Calculated properties

Calculations on the Nb-Rh-Ni compound NbRhNi4 (space group F-43m) with r²SCAN+rVV10 yield a volume per atom of 11.9 Å³/atom.
Calculations on lutetium scandium vanadium oxide (LuScV2O8) (space group I-4) with GGA-PBEsol yield an isotropic aggregate VS of 3.096 km/s and a Debye temperature (elastic) of 469.8 K.
With GGA-PBEsol, we obtain for potassium indium fluoride (KIn3F4) (space group Pm) a hole effective mass (harmonic mean over directions) of 0.862 m_e and a highest Gamma-point phonon wavenumber of the calculated cell of 247.6 cm⁻¹.
Calculations on indium gallium vanadium oxide (InGaV2O8) (space group C2/m) with PBEsol+U yield an isotropic aggregate VS of 3.288 km/s and a Debye temperature (elastic) of 469.4 K.
Calculations on GaInSTe2 (space group Cc) (biaxially strained by -1.5% in the (001) plane) with r²SCAN yield a unit-cell edge length a of 12.43 Å, a lattice constant b of 7.117 Å, a c of 8.169 Å, a density ρ of 5.031 g/cc, a ⟨dNN⟩ of 2.429 Å and a shortest Te nearest-neighbour distance of 2.639 Å.
With r²SCAN, we obtain for Nb2Mo (space group Cmcm) a frequency of the lowest Γ-point optical mode (negative values denote imaginary frequencies) of 133.8 cm⁻¹.
Calculations on the Hf-Rh-Ag-Au compound Hf8Rh2AgAu (space group I4/mmm) with PET-MAD-S 1.6 (machine-learned potential) yield a frequency of the lowest Γ-point optical mode (negative values denote imaginary frequencies) of 53.54 cm⁻¹.
Calculations on barium magnesium antimonide (BaMg2Sb2) (space group I4/mmm) with HSE yield a computed lowest direct band-gap energy E_dir of 1.251 eV.
Calculations on the Lu-Cu-Al compound Lu2CuAl3 (space group P3m1) with HSEsol yield a D(E) averaged from about 0.2 eV below to about 0.2 eV above EF of 0.310 states/eV per atom.
With r²SCAN, we obtain for Zn2AsBr (space group I-42d) a hole effective mass (harmonic mean over directions) of 0.729 m_e.
With HSE, we obtain for CoPS (space group Pmn21) (ε_[100] = +2%, uniaxial) a computed Eg of 1.32 eV. Measurements on unstrained CoPS (pyrite-type derivative, tetragonal) find a band gap of 0.4 eV (298 K).
With PET-OMAD-S+D3(BJ) (machine-learned potential), we obtain for rock-salt BaO (space group Fm-3m) (biaxially strained by +0.5% in the (110) plane) an energy relative to the unstrained structure of 0.432 meV per atom and an average in-plane normal stress (+ tensile, − compressive) of 0.679 GPa.
With HSE06+D3(BJ), we obtain for Pt3Se4Te2 (space group P3m1) (P = 1 GPa) a computed Eg of 0.00 eV.
With TM, we obtain for Bi2O2Te (space group I4/mmm) (biaxially strained by +1.6% in the (001) plane) a D(E) averaged from about 0.2 eV below to about 0.2 eV above EF of 0.055 states/eV per atom, an energy relative to the unstrained structure of 4.897 meV per atom and an average in-plane normal stress (+ tensile, − compressive) of 2.628 GPa.
With r²SCAN, we obtain for KGeF3 (space group P21/m) an average electronic part of the relative permittivity of 2.314 and an isotropically averaged refractive index n(λ → ∞) of 1.521.
Calculations on Sc2PdAuAg2 (space group Amm2) with HSE yield a computed Eg of 0.00 eV.
With HSE, we obtain for the Ti-Cr-Ni-Al compound TiCrNiAl (space group F-43m) a computed Eg of 0.19 eV.
With HISS, we obtain for orthorhombic RuB2 a frequency of the lowest Γ-point optical mode (negative values denote imaginary frequencies) of 167.8 cm⁻¹.
Calculations on KNbO3 (space group Amm2) with PET-OMAD-S (machine-learned potential) yield a volume per atom of 12.9 Å³/atom. As measured, it has a volume of 12.94 Å³/atom (diffraction).
Calculations on francium platinum hydride (FrPtH2) (space group Cmcm) with r²SCAN yield a unit-cell edge length a of 5.923 Å, a lattice constant b of 11.76 Å, a c of 5.378 Å, a density ρ of 7.449 g/cc and a ⟨dNN⟩ of 2.097 Å.
With LDA, we obtain for tungsten aluminum oxide (WAlO4) (space group C2/m) (remark: doubtful: it includes the strain energy of another functional's geometry) a formation energy of -2.88 eV per atom.
With GGA-PBEsol, we obtain for Na2CaCl4 (space group Cmmm) a frequency of the lowest Γ-point optical mode (negative values denote imaginary frequencies) of 61.48 cm⁻¹, an average electronic part of the relative permittivity of 2.544 and an isotropically averaged refractive index n(λ → ∞) of 1.595.
With MGGAC, we obtain for gadolinium gallium oxide (GdGa3O6) (space group R3) (uniaxial [0001] strain of +2.4%, laterally clamped) a computed Eg of 3.58 eV.
Calculations on the Mn-Co-Zn compound MnCo2Zn4 (space group R-3m) with GGA-PBEsol yield a volume per atom of 12.1 Å³/atom.
Calculations on rubidium potassium palladium bromide (RbKPdBr4) (space group Pmmm) with MS2 (remark: doubtful: it includes the strain energy of another functional's geometry) yield a formation energy of -1.32 eV per atom.
With GGA-PBEsol, we obtain for the Ru-Rh-Ag compound Ru4RhAg (space group P-6m2) a frequency of the lowest Γ-point optical mode (negative values denote imaginary frequencies) of 64.03 cm⁻¹, a phonon resistivity ρph perpendicular to c at T = 300 K of 10.61 μΩ-cm, a phonon-limited resistivity along the c axis at 300 K of 20.88 μΩ-cm, a total EPC strength λ of 0.402 and an electronic mean free path at T = 300 K of 5.932 nm.
With GGA-PBEsol, we obtain for Ba4ZnBi5 (space group C2/m) (remark: doubtful: the cell and its end members may not have kept one structure) an energy of mixing ΔE_mix (reference states: Ba2Zn3 and Ba2Bi3, both in space group Immm) of -16.84 meV per atom.
With r²SCAN, we obtain for Sr2LiO6I (space group R-3) a volume per atom of 12.4 Å³/atom.
Calculations on the Pd-Cd compound PdCd (space group Pm-3m) (cell parameters taken from PdIn) with HSE yield a computed Eg of 0.00 eV.
Calculations on NbO (space group Pm-3m) (-0.5% uniaxial strain along [111]) with PET-OMat-S (machine-learned potential) yield a frequency of the lowest Γ-point optical mode (negative values denote imaginary frequencies) of 132.0 cm⁻¹.
With GGA-PBEsol, we obtain for the Hf-Ni-Cu-In compound HfNiCuIn (space group F-43m) (biaxially strained by -2% in the (001) plane) a volume per atom of 15.1 Å³/atom.
Calculations on cesium telluride (CsTe) (space group Pbam) with r²SCAN yield a unit-cell edge length a of 6.210 Å, a lattice constant b of 11.73 Å, a c of 5.058 Å, a density ρ of 4.696 g/cc and a ⟨dNN⟩ of 3.326 Å. In the lab, it shows a = 11.629, b = 6.128, c = 4.96 Å (Rietveld refinement of powder diffraction data, on the paper's own axes).